{"compound": "L10 Ni2FeGa", "space_group": "I4/mmm", "method": "r2SCAN", "calculated band gap [eV]": 0.0}
{"compound": "orthorhombic CuNb₂O₆ (copper(II) niobate)", "space_group": "Immm", "method": "r2SCAN", "V/N [Å^3/atom]": 12, "measured": "CuNb2O6 (Pbcn): volume 11.26 Å³/atom (diffraction)"}
{"compound": "tetragonal Sr₃Nb₂O₇", "space_group": "I4/mmm", "method": "r2SCAN", "shear modulus of elasticity [GPa]": 78, "Young's modulus [GPa]": 201}
{"compound": "orthorhombic Zn₃MoN₄", "space_group": "Pnma", "method": "HSE06", "calculated direct band gap [eV]": 3.07, "calculated fundamental gap including spin–orbit effects [eV]": 3.00, "density ρ [g/cm3]": 5.74, "E_hull (compound itself excluded from the hull) [meV atom⁻¹]": 36}
{"compound": "orthorhombic LaLuTiO₅", "space_group": "Pnma", "method": "r2SCAN, at 300 K with vibrations", "equilibrium volume at 300 K (r2SCAN + phonons) [Å^3/atom]": 14.23}
{"compound": "orthorhombic Ag₂O₃ (silver sesquioxide)", "space_group": "Fdd2", "system": "(110)-oriented surface", "method": "the study of adsorption in HSE06 (starting from r2SCAN's structures)", "E_ads of OH (HSE06) [eV]": 0.14}
{"compound": "orthorhombic Ag₂BiCuAl₄O₁₂", "space_group": "Immm", "method": "r2SCAN", "net magnetic moment μ [Bohr magnetons per atom]": 0.0}
{"compound": "orthorhombic Ba₄Th₃O₁₀", "space_group": "Pbca", "method": "r2SCAN", "V/N [Å^3/atom]": 19}
{"compound": "VNiB", "space_group": "Cmcm", "system": "(131) surface, no spin", "method": "r2SCAN", "vacuum work function [eV]": 4.3}
{"compound": "tetragonal Sr₂MnO₃I", "space_group": "P4/nmm", "method": "r2SCAN+rVV10", "remark": "the magnetic order is undecided", "site magnetic moment (max.) [μB]": 3.26, "saturation magnetic polarisation J_s [T]": 0.37, "Fermi-level spin polarization magnitude [%]": 100, "lowest energy among non-FM spin configurations, referenced to FM [meV per magnetic atom]": 0.0}
{"compound": "rhombohedral KHf₄N₅", "space_group": "R3̄m", "method": "r2SCAN", "shear modulus of elasticity [GPa]": 107, "Young's modulus [GPa]": 267}
{"compound": "monoclinic Co₂Ni₃Pt₉", "space_group": "P2/m", "method": "r2SCAN", "shear modulus of elasticity [GPa]": 91, "Young's modulus [GPa]": 241}
{"compound": "trigonal Ni₃Ga₃Bi", "space_group": "P3̄m1", "method": "r2SCAN", "V/N [Å^3/atom]": 16}
{"compound": "trigonal ScRu₃Al₂", "space_group": "P3̄m1", "method": "r2SCAN", "E_f [eV/atom]": -0.6}
{"compound": "hexagonal Na₃CoAu₂Sn₃", "space_group": "P6̄2m", "method": "r2SCAN+rVV10", "remark": "the magnetic order is undecided", "net magnetic moment μ [Bohr magnetons per atom]": 0.0}
{"compound": "orthorhombic YbNi₄Si", "space_group": "Cmmm", "method": "PBEsol", "net magnetic moment μ [Bohr magnetons per atom]": 0.0}
{"compound": "rhombohedral Ta₆Au₇C₄", "space_group": "R3̄m", "method": "r2SCAN", "E_f [eV/atom]": -0.4}
{"compound": "orthorhombic TlAgCd₂Se₄", "space_group": "Pmn2₁", "method": "r2SCAN+rVV10", "E_f [eV/atom]": -0.5}
{"compound": "cubic Ge₁₃As₄Te₂", "space_group": "Fd3̄m", "method": "r2SCAN+rVV10", "calculated band gap [eV]": 0.0}
{"compound": "hexagonal YCo₃Ge₂", "space_group": "P6/mmm", "method": "r2SCAN", "shear modulus of elasticity [GPa]": 107, "Young's modulus [GPa]": 264}
{"compound": "triclinic Y₈O₇(O₂)₅", "space_group": "P1̄", "method": "HSE06", "calculated direct band gap [eV]": 5.45}
{"compound": "rhombohedral Mg₃NiTi₄O₁₂(0001)", "space_group": "R3̄", "method": "r2SCAN", "surface energy [J/m²]": 1.2}
{"compound": "YB3O6", "space_group": "P21", "method": "HSE06", "calculated direct band gap [eV]": 7.01}
{"compound": "monoclinic W₂O₃(PO₄)₂", "space_group": "P2₁/c", "system": "element: O", "method": "r2SCAN+U", "surface V_O formation energy [eV]": 3.02}
{"compound": "tetragonal Ba₂TaNbO₅N", "space_group": "P4/nmm", "method": "r2SCAN", "shear modulus of elasticity [GPa]": 112, "Young's modulus [GPa]": 280}
{"compound": "tetragonal MgHg₄SeS₄", "space_group": "I4̄", "method": "r2SCAN+rVV10", "shear modulus of elasticity [GPa]": 14, "Young's modulus [GPa]": 39}
{"compound": "monoclinic Ag₂Al₂TeSe₃", "space_group": "C2", "method": "G0W0 from r2SCAN", "calculated G0W0 band gap [eV]": 2.49}
{"compound": "monoclinic KGd₃O₂NI₃", "space_group": "C2/m", "method": "HSE06", "calculated band gap [eV]": 3.1}
{"compound": "orthorhombic CaMg₂Zr₃N₆", "space_group": "Fddd", "method": "an optimally tuned hybrid (PBE-based, with a spin-orbit correction)", "calculated difference between the minimum direct gap and the fundamental gap with the optimally tuned hybrid functional [eV]": 0.00}
{"compound": "triclinic Sr₈Ca₇PdO₁₆", "space_group": "P1̄", "method": "r2SCAN", "V/N [Å^3/atom]": 16}
{"compound": "monoclinic ScOI (scandium oxyiodide)", "space_group": "C2/m", "method": "HSE06", "calculated direct band gap [eV]": 3.25, "calculated fundamental gap including spin–orbit effects [eV]": 2.94, "density ρ [g/cm3]": 4.27, "E_hull (compound itself excluded from the hull) [meV atom⁻¹]": -15}
{"compound": "LaPtO", "space_group": "Cmcm", "method": "r2SCAN", "density ρ [g/cm3]": 9.74, "cohesive energy [eV/atom]": 6.43, "N(E_F) [per eV per atom]": 0.12}